Computed values

Q: What does DFT-r2SCAN give for low-temperature covellite (copper(II) sulphide)?
A: The cell volume per atom is 16.8 Å³/atom.
In experiments on it, the volume is 16.71 Å³/atom (8 K, diffraction).

Q: What does DFT-r2SCAN give for a neutral O vacancy in PbZr2O2 (I4/mmm) (O-rich)?
A: The defect formation energy is 5.35 eV.

Task: estimate the DFT-r2SCAN result for orthorhombic YGaSn2 (Pmma) (no spin).
Answer: cell volume per atom 24.7 Å³/atom

Q: What does DFT-r2SCAN give for BaLaPd2 (P21/m)?
A: The heat of formation is -0.67 eV atom⁻¹.

Q: What does DFT-r2SCAN give for a neutral N monovacancy in orthorhombic ordered In0.8Al0.2N (C2221) (N-rich)?
A: The defect formation energy is 0.71 eV.

Task: estimate the G0W0@r2SCAN (with r2SCAN's spin-orbit coupling added) result for triclinic NaLa(O2)2 (P-1).
Answer: minimum vertical band gap from one-shot GW with spin-orbit coupling 6.47 eV and theoretical ΔEg (direct minus fundamental, SOC-corrected G0W0) 0.06 eV

Q: What does DFT-r2SCAN give for rhombohedral KBiTe2 (R-3m)?
A: The theoretical lowest direct bandgap is 1.63 eV.

Q: What does r2SCANh give for triclinic Mg8Nb7O24(PO4) (P1)?
A: The theoretical energy gap is 4.81 eV.

Task: estimate the DFT-r2SCAN result for Pd7Te (Fm-3m).
Answer: K0 168 GPa

Q: What does DFT-r2SCAN give for Sn2GeO6 (Pnnm)?
A: The heat of formation is -1.81 eV atom⁻¹.

Q: What does DFT-HSE06 give for B6O (R-3m)?
A: The theoretical energy gap is 2.81 eV.

Task: estimate the DFT-r2SCAN result for hexagonal ordered Hf0.25Ti0.75N (P63/mmc).
Answer: magnetic moment 0.00 μ_B/atom